Simulation summary

Calculations on I1 Rb1 [I4/mmm, #139] with DFT-PBE yield a magnetic moment per atom of 0.0 μ_B/atom.

Experiment gives Fe4O3(AsO4)2 (P-1) a volume of 11.08 Å³/atom (diffraction). Calculations on angelellite (Fe4O3(AsO4)2) [P-1, #2] with r²SCAN+U yield a cell volume per atom of 11 Å3/atom.

With DD-r²SCANH with spin-orbit coupling, we obtain for Al3 Sb1 Se4 [P2_1/m, #11] a DD-r2SCANH minimum direct gap minus fundamental gap of 0.67 eV.

Calculations on Fe1 Sb1 Zn1 [F-43m, #216] with DFT-r2SCAN yield a largest site-resolved magnetic moment of 2.52 μB, a μ0M of 0.00 T, an abs(P(EF)) of 0.0 % and an E(lowest non-FM order) − E(FM) of -67.6 meV per magnetic atom.

Calculations on MnFeCoSi [F-43m] with DFT-r2SCAN yield a cell volume per atom of 11 Å3/atom.

Calculations on Co1 F3 [C2/c, #15] (double counting: following, kelvin: 600) with PBEsol+DMFT at 600 K yield a magnetic-ion share of the DMFT DOS at the gap edge where that share is smaller (0 if gapless or if a wide band sets the gap) of 95 %.

With DFT-PBE, we obtain for spinel MnCr2S4 [Fd-3m] a crystal density of 3.77 g cm⁻³, an energy relative to competing phases of -17 meV atom⁻¹ and a cohesive energy Ec of 4.20 eV atom⁻¹.

Calculations on Cs2 F7 Li2 Rb3 [I4/mmm, #139] with r²SCAN+rVV10 yield a crystal density of 4.23 g cm⁻³ and a cohesive energy Ec of 3.94 eV atom⁻¹.

Calculations on As1 Li1 Mn2 O6 [P-1, #2] with r²SCAN+U yield a magnetic moment per atom of 0.0 μ_B/atom.

Calculations on Ca4 Co1 O5 [R-3m, #166] with r²SCAN+U yield a formation energy per atom of -2.8 eV atom⁻¹.

Calculations on Sr2MgReO6 [I4/m] with DFT-r2SCAN yield a crystal density of 6.53 g cm⁻³, an energy relative to competing phases of -39 meV atom⁻¹, a cohesive energy Ec of 5.71 eV atom⁻¹ and a density of states at the Fermi level of 0.36 per eV per atom.

When B1 Rb1 S3 (P21/c) is measured, the volume is 23.33 Å³/atom (diffraction). Calculations on B1 Rb1 S3 [P2_1/c, #14] with DFT-PBE yield a cell volume per atom of 25 Å3/atom.

With DFT-PBE, we obtain for Gd1 Mg7 [Cmcm, #63] a crystal density of 2.79 g cm⁻³, an energy relative to competing phases of 5 meV atom⁻¹, a cohesive energy Ec of 1.81 eV atom⁻¹ and a density of states at the Fermi level of 0.59 per eV per atom.

With DFT-r2SCAN, we obtain for Mn1 Sb1 Sc1 [P-62m, #189] a largest site-resolved magnetic moment of 3.68 μB, a μ0M of 0.57 T, an abs(P(EF)) of 88 % and an E(lowest non-FM order) − E(FM) of 60 meV per magnetic atom.

Calculations on F4 Lu1 Tl1 [P3_121, #152] with the Bethe-Salpeter equation (on r²SCAN's bands) yield a Bethe-Salpeter binding energy Eb of the first singlet exciton of 1.281 eV, a splitting between the lowest singlet and the lowest bright exciton of 0.000 meV, a splitting between the lowest singlet and the first non-dark singlet of 0.000 meV, a total oscillator strength f_tot of the first bright exciton of 2.39 per nm³, an oscillator strength f of the lowest-energy bright exciton, maximized over light polarization of 3.6 per nm³ and a singlet–triplet energy gap ΔEST of 700.7 meV.

Calculations on the (10-11) facet of alpha-quartz-type BeF2 with DFT-r2SCAN yield an ionisation energy of 9.3 eV.